formula  symmetry  case  theory  remark  result  experimental value
layered lithium cobalt dioxide  -  -  r²SCAN+D3  -  polycrystalline shear modulus G 108 GPa; Young's modulus of a randomly oriented polycrystal 266 GPa; polycrystalline Poisson's ratio ν 0.238; stiffness matrix element C11 410 GPa; stiffness matrix element C12 111 GPa; stiffness matrix element C13 72.5 GPa  shear modulus = 80 GPa (pulse-echo ultrasound), Young's modulus = 191 GPa (nanoindentation), Poisson's ratio = 0.24 (pulse-echo ultrasound)
rhombohedral B$_{4}$C  -  -  LAK  -  calculated smallest direct band-gap energy E$_{g}$,dir 1.98 eV  band gap = 2.0 eV (icosahedral)
Mg48Si34O85(OH)62  Pm  -  DFT-LDA  -  polycrystalline shear modulus G 43.2 GPa; Young's modulus of a randomly oriented polycrystal 109 GPa; polycrystalline Poisson's ratio ν 0.260; stiffness matrix element C11 121 GPa; stiffness matrix element C12 23.4 GPa; stiffness matrix element C13 24.6 GPa  -
NaH$_{3}$Se$_{2}$O$_{6}$  P2$_{1}$/c, No. 14  -  SCAN  -  formation energy -1.11 eV per atom  formation enthalpy = -1.1372 eV/atom (single crystal, 298.15 K, solution/reaction calorimetry)
CsGdCdSe3  Cmcm  -  LAK  -  atomic volume 33.6 Å3/atom  volume = 31.48 Å³/atom (153 K, diffraction)
Cs$_{3}$Cu$_{2}$I$_{5}$  Pnma, No. 62  -  revTPSS  it relaxed far from the starting structure  formation energy -1.01 eV per atom  -
TiMn2  P63/mmc  -  DFT (PBEsol)  -  magnetic moment 0.00 μB per atom  -
Sc$_{5}$Ga$_{3}$  P6$_{3}$/mcm, No. 193  -  MS2  -  formation energy -0.55 eV per atom  formation enthalpy = -475 kJ/mol (give or take 0.021, by high-temperature direct synthesis calorimetry)
TmIn$_{3}$  Pm$\bar{3}$m, No. 221  -  BEEF-vdW  -  formation energy -0.33 eV per atom  -
B2 TiNi  Pm$\bar{3}$m, No. 221  -  revTPSS  -  magnetic moment 0.00 μB per atom  -
Ba$_{2}$HgS$_{5}$  Pnma, No. 62  on the r2SCAN+rVV10 structure  HISS  -  calculated electronic band gap 3.13 eV  -
RbCuZrSe$_{3}$  Cmcm, No. 63  -  hybrid DFT (HSE06)  -  formation energy -1.31 eV per atom  -
ZrI$_{3}$  Pmmn, No. 59  -  hybrid DFT (HSE06)  -  cell parameter a 6.705 Å; b 13.815 Å; unit-cell parameter c 8.024 Å  a = 6.679, b = 12.594, c = 7.292 Å (293 K, diffraction, on the paper's own axes)
tetragonal TiRh  -  -  OFR2  -  v$_{L}$ 5.74 km s⁻¹; transverse speed of sound 2.52 km s⁻¹; Θ$_{D}$ 347 K  TiRh (phase not stated): Debye temperature = 383 K (calorimetric)
Ba$_{6}$SbB$_{3}$S$_{12}$  P2$_{1}$/c, No. 14  on the r2SCAN+rVV10 structure  mBJ  -  calculated smallest direct band-gap energy E$_{g}$,dir 3.20 eV  -
Cs$_{2}$In$_{2}$(Te$_{4}$O$_{10}$)(TeO$_{3}$)$_{2}$  P$\bar{1}$, No. 2  -  r²SCAN, corrected for spin-orbit coupling  -  calculated electronic band gap 3.53 eV  -
Ba$_{2}$TiGe$_{2}$O$_{8}$  Cmm2, No. 35  -  DFT (r2SCAN)  -  ε$_{∞}$ 3.28  -
SrAl2O4  P21  -  PBE+D3  -  atomic volume 13.8 Å3/atom  volume = 13.71 Å³/atom (diffraction)
Na$_{2}$B$_{8}$O$_{13}$  P2$_{1}$/c, No. 14  -  DFT (PBE)  -  calculated electronic band gap 5.42 eV  -
ZrSiO$_{4}$  I4$_{1}$/amd, No. 141  -  vdW-DF3-opt2  -  polycrystalline shear modulus G 102 GPa; Young's modulus of a randomly oriented polycrystal 264 GPa; polycrystalline Poisson's ratio ν 0.298; stiffness matrix element C11 405 GPa; stiffness matrix element C12 65.3 GPa; stiffness matrix element C13 146 GPa  shear modulus = 108.92 GPa (zircon, single crystal, 298 K, Hill average from single-crystal elastic constants, ultrasonic pulse), Young's modulus = 165 GPa (zircon, ceramic, 298 K), Poisson's ratio = 0.25 (zircon, 298 K), C11 = 423.7 GPa (zircon, single crystal, nonmetamict), C12 = 70.3 GPa (zircon, single crystal, set iii of three), C13 = 149 GPa (zircon, single crystal, 298 K, nonmetamict)
antifluorite Li$_{2}$S  -  -  DFT-LDA  -  calculated electronic band gap 3.12 eV  -
delafossite LaCuO$_{2}$  R$\bar{3}$m, No. 166  -  DFT (r2SCAN)  without LO-TO splitting  highest Γ-point phonon frequency 651 cm^-1  highest zone-centre phonon = 652 cm⁻¹ (3-layer polytype, powder, Raman)
K$_{3}$B$_{6}$O$_{10}$Br  R3m, No. 160  on the r2SCAN structure  hybrid DFT (HSE06)  -  calculated smallest direct band-gap energy E$_{g}$,dir 6.65 eV  -
K$_{2}$Mo$_{2}$O$_{7}$  P$\bar{1}$, No. 2  -  r²SCAN+D3  -  cell parameter a 6.920 Å; b 7.196 Å; unit-cell parameter c 7.499 Å; angle between the b and c axes 82.51 deg; interaxial angle β 67.82 deg; angle between the a and b axes 85.38 deg  -
pyrochlore Nd$_{2}$Zr$_{2}$O$_{7}$  -  -  SCAN  -  cell parameter a 10.690 Å  a = 10.684 Å (diffraction)
CrSi  P213  -  OFR2  -  spin moment at the Cr site 0.83 Bohr magnetons  -
A15 Cr$_{3}$Si  -  -  vdW-DF2  -  cell parameter a 4.584 Å  a = 4.56 Å
Ba3Bi2TeO9  P-3c1  -  DFT (r2SCAN)  -  cohesive energy 4.67 eV per atom  -
phase II CsNO$_{3}$  -  -  vdW-DF3-opt2  -  calculated electronic band gap 3.36 eV  -
zircon-type YbPO$_{4}$  -  -  MS2  -  cell parameter a 6.835 Å; unit-cell parameter c 5.952 Å  a = 6.824, c = 5.98 Å (zircon)
gray antimony (Sb)  -  -  BEEF-vdW  -  polycrystalline shear modulus G 15.8 GPa; Young's modulus of a randomly oriented polycrystal 39.0 GPa; polycrystalline Poisson's ratio ν 0.233; stiffness matrix element C11 72.8 GPa; stiffness matrix element C12 21.8 GPa; stiffness matrix element C13 16.5 GPa  shear modulus = 19.8 GPa, Young's modulus = 77.9 GPa (298 K), Poisson's ratio = 0.33 (293 K), C11 = 99.4 GPa (295 K, quoted from Pace et al.), C12 = 31.4 GPa (trigonal, single crystal, 298 K), C13 = 27.6 GPa (α-As type)
Cr2(SO4)3  R-3  -  r²SCAN+D4  -  formation energy -1.77 eV per atom  formation enthalpy = -695.7 kcal/mol (298 K)